- ordered Nb₅Mo₀.₅W₀.₅ [C2/m]: hybrid DFT (HSE06) calculated Eg 0.00 eV
- CdCs₂AsH [P2₁/m], (010) slab, 6.7 Å thick film: hybrid DFT (HSE06) calculated Eg 1.21 eV
- AlNaSe₂ [C2/m], (001) slab, 16.9 Å thick film: DFT (r2SCAN) calculated Eg 3.18 eV
- PtS₂ [P6₃mc], 2D form, 2 monolayers: LDA (VWN) calculated Eg 1.05 eV; vs experimental value: PtS2 (1T layered, P-3m1): band gap 1.03 eV (few layers, film, 3.8 nm, 77 K, STS)
- VRh [Cmmm]: BEEF-vdW calculated Eg 0.00 eV
- TaMo3W2Al2 [I4mm]: hybrid DFT (HSE06) calculated Eg 0.00 eV
- La2CoMnO6 [R-3]: DFT (r2SCAN) calculated Eg 0.00 eV
- Sn₂AgPdLa [P4/nmm]: hybrid DFT (HSE06) calculated Eg 0.00 eV
- Ba2Pt6SiAs [R-3m], (11-20) surface, 10.0 Å film: DFT (r2SCAN) calculated Eg 0.00 eV
- AlRh₂Nb, (110)-oriented film, ~8 Å thick, outermost Al replaced by Ga: HISS calculated Eg 0.00 eV
- NiPdY₄ [C2/c], (001) slab, 5.1 Å thick film: GAM calculated Eg 0.00 eV
- MnFe3Ni2 [P4mm], (110) surface, 4.0 Å film: HSE12s calculated Eg 0.00 eV